formula & symmetry & system & method & remark & result & experimental value \\
\hline
antimonyl bromide (SbOBr) & P4/nmm & - & HSE06 hybrid DFT & doubtful: it relaxed to a cell whose proportions differ from the given one's by over 8% & calculated band gap 2.51 eV & - \\
W2NbIr & P42/mmc & - & MS-PBEl & doubtful: it includes the strain energy of another functional's geometry & formation energy -0.17 eV per atom & - \\
AgAuAl2S4 & I-4 & - & PBEsol+D3 & - & hole mass (harmonic mean over directions) 0.652 m_e; shear modulus (Hill average) 14.19 GPa; Young's modulus (Hill average) 40.34 GPa; highest zone-centre vibration of the computed cell 467.3 cm⁻¹; Poisson's ratio (Hill average) 0.422; longitudinal speed of sound in a polycrystal 4.587 km/s & - \\
sulfur(IV) oxide (SO2) & P212121 & at p = 8 GPa & vdW-DF-C09 & without LO-TO splitting & highest zone-center phonon 1171 cm⁻¹ & SO2 (Aea2) at ambient pressure: highest zone-centre phonon = 1322 cm⁻¹ (infrared absorption) \\
In2Al2As3P & Amm2 & - & BLYP & - & calculated band gap 0.83 eV & - \\
ZrSnPtS6 & P3m1 & - & rVV10 & - & hole mass (harmonic mean over directions) 1.343 m_e; shear modulus (Hill average) 25.65 GPa; Young's modulus (Hill average) 64.14 GPa; elastic constant C11 142.7 GPa; elastic constant C12 37.23 GPa & - \\
Li4CuNI2 & Immm & - & rev-vdW-DF2 & - & volume 20.3 Å³ per atom & - \\
ZrSnGe2O8 & Imm2 & - & PET-MAD-S 1.6 (machine-learned potential) & - & volume 10.9 Å³ per atom & - \\